{"formula": "NiSb2(101) surface", "sg": "Pnnm, orthorhombic", "case": "non-spin-polarized", "xc": "r²SCAN", "work function Φ [eV]": 4.75}
{"formula": "Sr2HfSiO6", "sg": "Fm-3m, cubic", "xc": "r2SCAN+rVV10", "theoretical density [g/cc]": 6.90, "energy relative to competing phases [meV per atom]": 52, "cohesive energy of the solid [eV per atom]": 6.71}
{"formula": "NaMgCl3", "sg": "R-3, rhombohedral", "xc": "r²SCAN", "r2SCAN electronic dielectric constant": 2.61}
{"formula": "Ba3La3Rh11", "sg": "P3m1", "xc": "PBE", "volume per atom [A^3/atom]": 21.2}
{"formula": "PtTl2(331) surface", "sg": "Fm-3m, cubic", "xc": "r2SCAN+rVV10", "E_surf [J/m²]": 0.78}
{"formula": "Ir2AlSi", "sg": "Fm-3m, cubic", "case": "non-spin-polarized", "xc": "r²SCAN", "theoretical density [g/cc]": 13.71, "cohesive energy of the solid [eV per atom]": 6.21, "total DOS at the Fermi energy [per eV per atom]": 1.305}
{"formula": "Tm2SiI2", "sg": "R-3m, rhombohedral", "xc": "the Hubbard-I limit (on PBEsol, with multiplets scaled to measurement)", "f-ion valence in the Hubbard-I approximation": 3, "Hubbard-I charge-transfer energy Δ_CT (filled bands → f shell) [eV]": 2.3}
{"formula": "MoSe2:Nb (40% MoS2, [Nb] = 10^20.6 cm⁻³, growth temperature 1100 °C, anion share 0.65)", "xc": "VASP (PBEsol with hybrid band edges)", "remark": "an upper limit", "log10 of the compensating charge density in cm⁻³": 12}
{"formula": "Ga2UO6", "sg": "P-31m, trigonal", "xc": "r2SCAN+rVV10", "theoretical density [g/cc]": 7.89, "energy relative to competing phases [meV per atom]": 19, "cohesive energy of the solid [eV per atom]": 5.85}
{"formula": "NaLaTi2O6", "sg": "P21/m", "case": "compare: structure", "xc": "RPBE", "volume calculated with the RPBE functional [A^3/atom]": 12.95, "ΔE_f (RPBE) [eV per atom]": -2.837}
{"formula": "LaRhGe", "sg": "P4/nmm", "xc": "r²SCAN", "theoretical density [g/cc]": 7.90, "energy relative to competing phases [meV per atom]": 56, "cohesive energy of the solid [eV per atom]": 5.34, "total DOS at the Fermi energy [per eV per atom]": 0.50}
{"formula": "HfO2: the (−111) surface of monoclinic HfO2 with 5 F and 1 H added, and 2 O removed, structure aed510", "xc": "Our DFT code (PBEsol)", "total energy change from the initial state [eV]": -0.30}
{"formula": "CsIr2Si2", "sg": "I4/mmm, tetragonal", "xc": "PBE", "theoretical density [g/cc]": 7.73, "energy relative to competing phases [meV per atom]": 122, "cohesive energy of the solid [eV per atom]": 5.32, "total DOS at the Fermi energy [per eV per atom]": 0.54}
{"formula": "Cu overlayer on Ir(111) at a temperature of 250 °C and a pressure of 100 Pa", "xc": "VASP (RPBE)", "remark": "counted from water less hydrogen", "energy of O(ads) [eV]": 0.66}
{"formula": "Dy2MgPd2", "sg": "P4/mbm, tetragonal", "xc": "r²SCAN", "remark": "4f moments left out", "magnetization M [μ_B/atom]": 0.00}
{"formula": "KSiHS", "sg": "Pnma, orthorhombic", "xc": "HSE06", "calculated min. direct gap [eV]": 2.08}
{"formula": "BaPdH", "sg": "P21/c, monoclinic", "xc": "r²SCAN", "ΔE_f [eV per atom]": -0.58}
{"formula": "cubic ReO3(100) surface", "sg": "Pm-3m, cubic", "xc": "r²SCAN", "work function Φ [eV]": 5.91, "observed": "ReO3 (Pm-3m): work function 6.75 eV (film, polycrystalline)"}
{"formula": "Al22Ga9In5N36:C", "xc": "HSE06 with charge correction, and PBE+U band edges corrected to HSE06", "defect level above the VBM [eV]": 1.340}
{"formula": "Li3TcO5(001) surface", "sg": "P-1, triclinic", "xc": "HSE06, with the vacuum from r2SCAN+rVV10", "ionization energy (HSE06) [eV]": 8.33, "EA (HSE06) [eV]": 5.58}
{"formula": "BaAl3", "sg": "Cmcm, orthorhombic", "xc": "r²SCAN", "ΔE_f [eV per atom]": -0.25}
{"formula": "(2/3 CN + 1/3 Br)/3C-SiC(111) (Si face)", "xc": "Our DFT code (LDA)", "surface grafting energy [eV per site]": -0.0519, "IP [eV]": 9.38, "E_vac − E_CBM [eV]": 8.07}
{"formula": "Pt8In2P", "sg": "P4/mmm, tetragonal", "xc": "r²SCAN", "theoretical density [g/cc]": 17.28, "energy relative to competing phases [meV per atom]": 0, "cohesive energy of the solid [eV per atom]": 5.36, "total DOS at the Fermi energy [per eV per atom]": 0.46}
{"formula": "Si with 2 Al and 1 P added and 4 host atom(s) removed (charge state −2, configuration 533791)", "xc": "r²SCAN", "total energy change from the initial state [eV]": -0.67}